Calculated properties

HSE predicts that a neutral vacancy on the O sublattice (site 2 of 8) in Ge1 Mg1 Nb2 O8 (Cm, no. 8) (cell size N_atoms = 36) has a theoretical widest gap near the Fermi level of 2.588 eV and a theoretical gap between filled and empty levels of 2.588 eV.

r²SCAN predicts that Ca1 Cl6 Sb1 Tl1 (P312, no. 149) has a theoretical widest gap near the Fermi level of 3.404 eV and a theoretical gap between filled and empty levels of 3.404 eV.

rMS-RPBEl gives a neutral Ca vacancy (10-fold site) in Ca4Bi2O (I4/mmm) (35-atom cell) (remark: doubtful: the moment doesn't fit the electron count, so bands are partly filled on this k-mesh) a theoretical widest gap near the Fermi level of 1.040 eV and a theoretical gap between filled and empty levels of 0.000 eV.

DD-r²SCANH gives O-site S (4-fold site) in O4 Sn1 Sr2 (Cmce, no. 64) (on 1 of 16 sublattice sites) a theoretical widest gap near the Fermi level of 4.864 eV and a theoretical gap between filled and empty levels of 4.864 eV. As measured, undoped O4 Sn1 Sr2 (Cmce) has an optical gap of 4.6 eV (roughly, at an unstated temperature, by optical absorption).